Computed values

SiO$_2$ (silicon dioxide) [P6$_2$22], under uniaxial strain of +2% in the [0001] direction
functional: PET-MAD-S 1.6 (machine-learned potential)
cell volume per atom: 14 Å³/atom
lab value: unstrained SiO2 (P6222): volume = 13.23 Å³/atom (diffraction)

BiNbC$_2$ [P6$_3$mc], under 1 GPa pressure
functional: LDA
cell volume per atom: 18 Å³/atom

wurtzite beryllium telluride, under uniaxial strain of -0.75% in the [11$\bar{2}$0] direction
functional: SCAN
cell volume per atom: 22 Å³/atom

NiAl$_5$ [Immm], under 1.5 GPa pressure
functional: PBEsol
cell volume per atom: 15 Å³/atom